Simulation summary

## WScO4 (Cmmm, no. 65)
PET-OMat-S (machine-learned potential) results
remark: doubtful: it relaxed to a cell whose proportions differ from the given one's by over 8%
volume: 12.2 Å3/atom

## Ga3IrZr2 (R-3m, no. 166)
DFT-PBEsol results
volume: 16.4 Å3/atom

## Hg2Zn2SeTe3 (P3m1)
DFT (r2SCAN) results
volume: 30.5 Å3/atom

## Rh3Mg2Si (Cmmm, no. 65)
DFT-PBEsol results
volume: 13.7 Å3/atom

## Sc2GeO5 (I4_1/amd, no. 141)
DFT (r2SCAN) results
volume: 13.3 Å3/atom
experimental value: Sc2GeO5 (C2/c): volume = 12.69 Å³/atom (diffraction)

## NiSrBaH4 (Cmcm, no. 63)
vdW-DF3-opt2 results
volume: 15.4 Å3/atom

## PbCdSn2Se4 (C2/m)
DFT (r2SCAN) results
volume: 27.0 Å3/atom

## In2RhBa (Cmcm, no. 63)
DFT-PBEsol results
volume: 25.1 Å3/atom

## ScZnIn2 (Cmcm)
DFT (r2SCAN) results
volume: 20.4 Å3/atom

## NiPd3S8 (R-3m, no. 166)
HSE06+D3 results
volume: 18.9 Å3/atom

## Rb4OBr2 (I4/mmm)
hybrid DFT (HSE06) results
volume: 37.3 Å3/atom
experimental value: volume = 36.52 Å³/atom (diffraction)

## Al8N4P2SbAs (Pm, no. 6)
MACE-MPA-0 (machine-learned potential) results
volume: 16.0 Å3/atom

## PtRaBr5Cl (Cm, no. 8)
DFT-PBEsol results
volume: 30.0 Å3/atom

## Ga5NP4 (Imm2)
DFT-PBEsol results
volume: 18.1 Å3/atom

## In2Ag2Cu4Au (C2/m, no. 12)
r2SCAN+SOC results
volume: 15.6 Å3/atom

## AlRu4Ti5 (P4/mmm, no. 123)
DFT (r2SCAN) results
volume: 14.7 Å3/atom

## IrRu2W (Cmcm, no. 63)
MACE-MPA-0 (machine-learned potential) results
volume: 14.6 Å3/atom

## Pt3Sb2 (Ibam, no. 72)
r2SCAN+D3(BJ) results
volume: 19.0 Å3/atom

## Th2N2Se (P-3m1, no. 164)
DFT (r2SCAN) results
volume: 20.3 Å3/atom

## ordered Ge0.75Si0.25 (I-42d, no. 122)
hybrid DFT (HSE06) results
volume: 22.1 Å3/atom

## Cr5W4 (I4/mmm, no. 139)
DFT (r2SCAN) results
volume: 13.5 Å3/atom

## PdRh2La2 (P4/mbm, no. 127)
SevenNet-l3i5 (machine-learned potential) results
volume: 22.2 Å3/atom

## Sn4CdTe5 (I4/m, no. 87)
PET-MAD-S 1.6 (machine-learned potential) results
volume: 31.6 Å3/atom

## Ce2Pd2Pb (P4/mbm)
DFT (r2SCAN) results
volume: 23.4 Å3/atom
experimental value: volume = 24.20 Å³/atom (diffraction)

## Hf3VAl2C2 (P3m1)
PET-OMat-S (machine-learned potential) results
volume: 15.5 Å3/atom

## AuCoHf2 (P2_1/m, no. 11)
DFT-PBEsol results
volume: 17.4 Å3/atom

## VCo3 (Pm-3m)
DFT (r2SCAN) results
volume: 10.5 Å3/atom
experimental value: VCo3 (P6/mmm): volume = 11.21 Å³/atom (diffraction)

## FeCaO3 (Pnma, no. 62)
SevenNet-l3i5 (machine-learned potential) results
volume: 11.2 Å3/atom

## Ta7Si (I4/mmm)
DFT-PBEsol results
volume: 17.2 Å3/atom

## ordered Hf0.7Zr0.3 (Immm, no. 71)
SevenNet-l3i5 (machine-learned potential) results
volume: 22.6 Å3/atom

## Al5Ni4Ta (P4/mmm, no. 123)
DFT-PBEsol results
volume: 12.6 Å3/atom

## GaP (P4_2/mnm, no. 136)
DFT (r2SCAN) results
volume: 21.3 Å3/atom
experimental value: GaP (F-43m): volume = 20.24 Å³/atom (diffraction)